First-principles data

Task: estimate the HSEsol result for zinc blende HgTe (remark: without LO-TO splitting).
Answer: maximum zone-center phonon frequency (no LO-TO splitting) 113 cm⁻¹
Experimentally, HgTe (zinc blende, F-43m) has a highest zone-centre phonon of 116 cm⁻¹ (film, 1.5 K, resonant Raman scattering).

Q: What does SCAN give for MnB4 in P21/c?
A: The a-axis lattice constant is 5.425 Å, the unit-cell parameter b is 5.315 Å, the c-axis lattice parameter is 5.449 Å and the ∠(a, c) is 114.90 degrees.
In experiments on it, a = 5.896, b = 5.367, c = 5.503 Å (monoclinic, P2_1/c setting, powder XRD, on the paper's own axes).

Q: What does G₀W₀@r2SCAN give for wurtzite CdSe in P63mc (on the r2SCAN+rVV10 structure)?
A: The theoretical Eg (direct) is 1.82 eV.
Experiment gives it a band gap of 1.75 eV (298 K).

Q: What does GGA-PBEsol give for o-MnTbO3?
A: The static k value is 23.2.
Measurements on it find a static permittivity of 18.33 (single crystal, along b, 5 K, infrared reflectivity).

Task: estimate the vdW-DF-cx result for α-Sn in Fd-3m.
Answer: shear modulus of a randomly oriented polycrystal 21.2 GPa, E (polycrystalline average) 54.2 GPa, effective isotropic Poisson ratio 0.278, single-crystal elastic constant C11 60.3 GPa, single-crystal elastic constant C12 30.9 GPa and single-crystal elastic constant C13 30.9 GPa
As measured, it has a C11 of 69 GPa (gray tin, 300 K) and a C12 of 29.3 GPa (inelastic neutron scattering). As measured, Sn (I41/amd) has a Poisson's ratio of 0.36. As measured, Sn (β (tetragonal), I41/amd) has a shear modulus of 20.6 GPa. As measured, Sn (β, I41/amd) has a Young's modulus of 50 GPa (298 K).

Task: estimate the r2SCANh result for Re2O7 in P212121.
Answer: a-axis lattice constant 5.464 Å, unit-cell parameter b 12.574 Å and c-axis lattice parameter 15.379 Å
In the lab, it shows a = 5.448, b = 12.508, c = 15.196 Å (diffraction, on the paper's own axes).

Task: estimate the GGA-PBEsol result for α-CaH2.
Answer: cell volume per atom 11.4 Å³ per atom
Measurements on it find a volume of 12.23 Å³/atom (293 K, diffraction).

Task: estimate the vdW-DF2 result for marcasite-type RuSb2 in Pnnm.
Answer: theoretical energy band gap 0.12 eV
Experiment gives it a band gap of 0.3 eV (powder, 300 K, thermal activation of conductivity).

Task: estimate the GGA-PBE result for wolframite-type MoMgO4.
Answer: a-axis lattice constant 4.740 Å, unit-cell parameter b 5.775 Å, c-axis lattice parameter 4.929 Å and ∠(a, c) 90.12 degrees

Q: What does r2SCANh give for cubic FeGe?
A: The TD is 375 K.
Experiment gives it a Debye temperature of 390 K (cubic B20, single crystal, calorimetric, low-temperature specific heat).

Task: estimate the r2SCAN meta-GGA result for KClO4 in Pnma.
Answer: static k value 5.8
In experiments on KClO4 (Pnma), the static permittivity is 5.9 (298 K, at 2 MHz).

Q: What does PET-OMat (a learned potential that was trained on PBE), at its own relaxed structure and not DFT's give for Zn2SiO4 in R-3?
A: The cell volume per atom is 12.9 Å³ per atom.
When Zn2SiO4 (R-3) is measured, the volume is 12.46 Å³/atom (diffraction).